| Formula | Space group | System | Theory | Result | measured |
|---|---|---|---|---|---|
| Sn<sub>6</sub>Cu<sub>2</sub>Ni<sub>3</sub>Co | P-3m1 | - | GGA-PBEsol | V/N 17.1 Å3/atom | - |
| bcc Fe | Im-3m | - | WC | density of states within about 0.2 eV of the Fermi energy 0.928 states/eV per atom; avg. Fermi velocity v<sub>F</sub> 4.110 10⁵ m/s; degree of spin polarisation around E<sub>F</sub> 47.32 %; largest local magnetic moment (spin contribution) 2.201 μB | ordered moment = 2.2 μB (for Fe, neutron scattering) |
| SnTi<sub>2</sub>Pb<sub>3</sub>O<sub>9</sub> | Cm | - | GGA-PBE | hole effective mass m<sub>h</sub>* harmonically averaged over directions 0.674 m₀ | - |
| ramsdellite MnO2 | Pnma | -1.5% biaxial strain in the (001) plane | GGA-PBE | hole effective mass m<sub>h</sub>* harmonically averaged over directions 1.713 m₀; largest local magnetic moment (spin contribution) 2.575 μB; strain energy E<sub>s</sub> 4.326 meV atom⁻¹; mean biaxial stress (tension positive) -4.259 GPa | unstrained MnO2 (rutile, P42/mnm): ordered moment = 2.34 μB (for Mn, neutron scattering) |